ordered Hg0.5Cd0.25Zn0.25S (space group I-42m, no. 121)
functional: r²SCAN+rVV10
maximum acousto-optical figure of merit n⁶p²/(ρv³) for longitudinal sound waves: 29.90 10⁻¹⁵ s³/kg
highest value of the Brillouin figure n⁷p²/(ρv): 175.8 10⁻⁹ m² s/kg
pressure dependence of the mean index of refraction d⟨n⟩/dP: -9.27 10⁻³ per GPa
max. stress optical coefficient (SOC): 44.41 per TPa

AgIn3Sb2Te2 (space group P-4m2, no. 115)
functional: HSEsol
static relative permittivity: 13.6

BaO8OsSr2 (space group P2/m, no. 10)
functional: hybrid DFT (HSE06)
calculated direct band gap: 1.22 eV

La2SnTe (space group C2/c, no. 15)
functional: DFT (r2SCAN)
remark: without scattering by electrons; metallic, and in good metals electrons carry most of the heat; the lattice part leaves out scattering by electrons, so may be too high
a-axis lattice thermal conductivity at 300 K (r2SCAN, phonon BTE): 13.69 W m⁻¹ K⁻¹
κ_lat,b (300 K, BTE, r2SCAN): 12.24 W m⁻¹ K⁻¹
r2SCAN BTE lattice thermal conductivity along c at 300 K: 13.82 W m⁻¹ K⁻¹
κ_L (avg., isotopically pure, 300 K, r2SCAN-BTE): 13.66 W m⁻¹ K⁻¹
max. principal κ_L (300 K, BTE, r2SCAN): 13.87 W m⁻¹ K⁻¹

HfO6V2 (space group P42/mnm, no. 136), temperature: 300
functional: self-consistent phonons (a learned potential corrected by r²SCAN+U, on DFT's structure as the potential relaxed it when warm)
SCPH anharmonicity parameter σ at T = 300 K with an r2SCAN+U-corrected interatomic potential and no zero-point fluctuations: 0.33

In2NiTb (space group Cmcm, no. 63), (170) surface plane, without spin polarization
functional: r²SCAN+rVV10
work function φ: 3.57 eV

Fe3GaGe2 (space group P6/mmm, no. 191)
functional: Meep, on r²SCAN
wire-grid polarisation extinction ratio for 365 nm light: 30.3 dB
wire-grid polarizer transmittance at 365 nm: 65 %

MgHgTe2 (space group I-42d), temperature: 300
functional: Boltzmann equation in r²SCAN+rVV10
average κ_L at 300 K (BTE, r2SCAN): 0.68 W m⁻¹ K⁻¹
lattice contribution to the thermal conductivity along the least conducting axis at 300 K, calculated by solving the BTE with the r²SCAN functional: 0.66 W m⁻¹ K⁻¹
r2SCAN Boltzmann-transport lattice thermal conductivity anisotropy (highest/lowest direction) at 300 K: 1.10
mean fractional phonon linewidth ⟨Γ/ω⟩ at T = 300 K from vdW-corrected r²SCAN: 5.0 %

dicalcium nitride (space group R-3m, no. 166)
functional: isotropic Eliashberg theory in r²SCAN
isotropic Eliashberg T_c: 0.0 K

α-BaZn2As2 (space group Pnma)
functional: hybrid DFT (HSE06)
a-axis lattice thermal conductivity at 300 K (BTE, HSE06): 1.60 W m⁻¹ K⁻¹
lattice thermal conductivity κ_b at 300 K from HSE06 BTE calculations: 2.79 W m⁻¹ K⁻¹
HSE06 κ_ph(300 K) along the crystallographic c axis from the Peierls–Boltzmann equation: 1.78 W m⁻¹ K⁻¹
phonon MFP at 50% of cumulative κ_L at 300 K from the HSE06 Boltzmann transport equation: 24.7 nm
mean phonon thermal conductivity κ_ph at 300 K for isotopically pure material (Boltzmann transport, HSE06): 2.07 W m⁻¹ K⁻¹
fractional four-phonon scattering rate Γ_4/Γ_tot of heat-carrying phonons at 300 K from the HSE06 Boltzmann transport equation (BTE): 6.7 %

tetragonal yttrium pyrogermanate
functional: DD-r²SCANH with spin-orbit coupling
calculated bandgap energy: 7.32 eV

chalcopyrite BeP2Sn
functional: an optimally tuned hybrid (PBE-based)
short-range HFX fraction α_SR (tuned): 21.6 %
mean-square spread of the Wannier orbital chosen for optimal tuning: 7.69 Å²

GaO5SbSr (space group C2/c, no. 15)
functional: DFT (r2SCAN)
net magnetic moment μ: 0.00 μ_B/atom

AgAlMg2Se4 (space group I-42m, no. 121), (102) surface plane
functional: DFT (r2SCAN)
surface formation energy: 0.51 J/m2

MgNi3Si2 (space group Imm2)
functional: DFT-PBEsol
net magnetic moment μ: 0.00 μ_B/atom

LiOH (space group P4/nmm)
functional: DFT (r2SCAN)
volume: 8.8 Å³ per atom
experiment: volume 9.08 Å³/atom (diffraction)